According to SevenNet-0 (machine-learned potential), tetragonal Nb5Mo3 (#123) (pressurized to 20 GPa) has an atomic volume of 16 Å³ per atom. At the rev-vdW-DF2 level, tetragonal Nb5Te2 (#139) (+1% (001) biaxial strain) shows an atomic volume of 21 Å³ per atom. According to r2SCAN meta-GGA, trigonal Sn3Ge2Si7 (#156) (+2% (11-20) biaxial strain) has an atomic volume of 25 Å³ per atom. In experiments on MnRhAs (P-62m), the volume is 15.02 Å³/atom (diffraction). According to r2SCAN meta-GGA, hexagonal MnRhAs (#189) (moments aligned in the same direction) has an atomic volume of 15 Å³ per atom. At the HSE06 hybrid DFT level, rhombohedral InB6As7 (#146) shows an atomic volume of 15 Å³ per atom. In the lab, SiC (R3m) shows a volume of 10.33 Å³/atom (diffraction). According to PET-OMAD-S (machine-learned potential), SiC (I-4) has an atomic volume of 11 Å³ per atom. At the BEEF-vdW level, Ge3SeTe2 (Pmmn) shows an atomic volume of 28 Å³ per atom. At the r2SCAN meta-GGA level, tetragonal TiCu2Ga5 (#139) (+1% (001) biaxial strain) shows an atomic volume of 14 Å³ per atom. At the r2SCAN meta-GGA level, tetragonal FePdSb (#129) shows an atomic volume of 17 Å³ per atom. According to SCAN, monoclinic TaPt7 (#12) has an atomic volume of 15 Å³ per atom. According to PET-MAD-S 1.6 (machine-learned potential), triclinic MgGaAlSe2TeS (#1) (P1 ordered phase, 67% dissimilar pairs) has an atomic volume of 26 Å³ per atom. When TiO2 (Pbca) is measured, the volume is 10.72 Å³/atom (diffraction). According to Buckingham (force field), brookite (titanium(IV) oxide) has an atomic volume of 11 Å³ per atom. At the MACE-MPA-0 (machine-learned potential) level, monoclinic Au2HgSiS3Se (#8) (remark: doubtful: it relaxed to a cell whose proportions differ from the given one's by over 8%) shows an atomic volume of 25 Å³ per atom. According to r2SCAN meta-GGA, Sn7SiC4 (P3m1) has an atomic volume of 22 Å³ per atom. According to r2SCAN meta-GGA, TaRuCoCu (Pmmm) has an atomic volume of 13 Å³ per atom. According to GGA-PBEsol, In2GaAlSb2As2 (Cm) (+0.8% uniaxial strain along [001]) has an atomic volume of 29 Å³ per atom. As measured, NiTi (P21/m) at ambient pressure has a volume of 13.64 Å³/atom (diffraction). According to EAM (force field), trigonal NiTi (#157) (pressurized to 8 GPa) (remark: doubtful) has an atomic volume of 13 Å³ per atom. At the r2SCAN meta-GGA level, monoclinic InGaB4As6 (#8) shows an atomic volume of 17 Å³ per atom. According to GGA-PBEsol, orthorhombic Sc5Ga3N8 (#65) has an atomic volume of 11 Å³ per atom. According to mBEEF, SrSnS2 (Amm2) has an atomic volume of 26 Å³ per atom. According to HSE06 hybrid DFT, trigonal Ba2PbS3 (#164) (P3m1 ordered phase, 33% dissimilar pairs) has an atomic volume of 31 Å³ per atom. At the GGA-PBEsol level, Ta2W3Mo2 (R-3m) shows an atomic volume of 16 Å³ per atom. At the PET-OMat-S (machine-learned potential) level, tetragonal Pd2CuGa (#123) shows an atomic volume of 14 Å³ per atom. At the PET-OMat-S (machine-learned potential) level, Nb2WCo4Ag (Pmmm) (-3% uniaxial strain along [100]) shows an atomic volume of 14 Å³ per atom. At the HSE06 hybrid DFT level, tetragonal Co5Ga4Al (#123) (-1.5% axial strain in the [110] direction) shows an atomic volume of 11 Å³ per atom. In the lab, ZnTe (F-43m) shows a volume of 28.22 Å³/atom (diffraction). At the rSCAN level, hexagonal ZnTe (zinc telluride) (#194) shows an atomic volume of 24 Å³ per atom. In the lab, MgGeO3 (C2/c) shows a volume of 10.88 Å³/atom (293 K, diffraction). At the r2SCAN meta-GGA level, MgGeO3 (Pbca) shows an atomic volume of 11 Å³ per atom. According to SevenNet-0 (machine-learned potential), rhombohedral Nb4W2CoCu (#166) has an atomic volume of 16 Å³ per atom. At the HSE06 hybrid DFT level, Sr3Sc2O5Te (P4/mmm) shows an atomic volume of 17 Å³ per atom. At the r²SCAN+rVV10 level, trigonal GeC (germanium carbide) (#156) (-3% (0001) biaxial strain) shows an atomic volume of 12 Å³ per atom. According to r2SCAN meta-GGA, rhombohedral Cu5Sn (#155) has an atomic volume of 13 Å³ per atom. At the SevenNet-l3i5 (machine-learned potential) level, Li3AcSb2 (P-3m1) shows an atomic volume of 25 Å³ per atom.